When cubic SrSi2 is calculated with GGA-PBE, the volume is 23.5 A^3/atom. In experiments on it, the volume is 23.26 Å³/atom (diffraction).
We ran GGA-PBEsol on Hf2TiN2 (P2/m) and found that its volume is 12.8 A^3/atom.